Calculated properties

formula; symmetry; system; functional; result; expt.
NiVTe2; Pmna; -; r2SCAN+rVV10; mean atomic volume 21.9 Å3/atom; -
Mg2Ir5SiB2; P4/mbm; (110) face; r2SCAN meta-GGA; vacuum work function 4.58 eV; -
trigonal V6C5; -; -; r2SCAN, with faces that a learned potential relaxed and DFT didn't; energy of formation of a 5 nm nanocrystal based on surface slabs optimised with an ML potential instead of DFT -0.450 eV per atom; -
samarium(III) telluride; Immm; (103) face; r2SCAN+rVV10; γ_surf 0.53 J/m2; -
RuB4; Pnnm; -; r2SCAN+rVV10; mean atomic volume 8.2 Å3/atom; -
β-silicon nitride; -; Si-site In; r2SCAN, against HSE06's band edges; "acceptor CTL w.r.t. VBM 1.05 eV; depth of the defect's deepest level from the nearer band edge 1.05 eV; defect luminescence band maximum 3.94 eV; classical energy barrier to non-radiative capture at the defect 5.00 eV"; -
CuMgInTe3; P-4; -; r2SCAN meta-GGA; formation enthalpy -0.58 eV per atom; -
vacancy-ordered double perovskite rubidium hexabromopalladate; -; -; r2SCAN+rVV10; mean atomic volume 30.4 Å3/atom; volume = 27.94 Å³/atom (diffraction)